DFT results

crystal	space group	system	method	mean atomic volume [Å^3/atom]	measured
orthorhombic ZnSiN2	Pna21	at 15 GPa	r2SCAN	9.7	-
rhombohedral NaPF4	No. 166	-	PET-MAD-S 1.6+D3(BJ) (machine-learned potential)	11.8	-
monoclinic SnSi2O6	No. 5	uniaxial [001] strain of -2%	rigid-ion Morse (force field)	14.6	-
trigonal SnPtS4	No. 156	-	PET-OMat-S+D3(BJ) (machine-learned potential)	20.2	-
TaTiRu3Co3	P4mm	-2% biaxial strain in the (001) plane	PET-OMat-S (machine-learned potential)	13.0	-
Sb4SeS5	P21/m	-	PBEsol	24.1	-
rhombohedral SnSi4CGe4	No. 160	-	GFN1-xTB (tight binding)	21.1	-
tetragonal WMoO6	No. 85	-	PBE	14.2	-
monoclinic Mg3Pb3S4Se2	No. 8	-	PBEsol	22.6	-
tetragonal Sn2GePb	No. 115	-	PBEsol	33.1	-
trigonal Ag2ZnIn2S5	No. 156	-	optB88-vdW	25.8	-
cubic CoFe	No. 227	-	EAM (force field)	11.3	CoFe (Pm-3m): volume 11.66 Å³/atom (diffraction)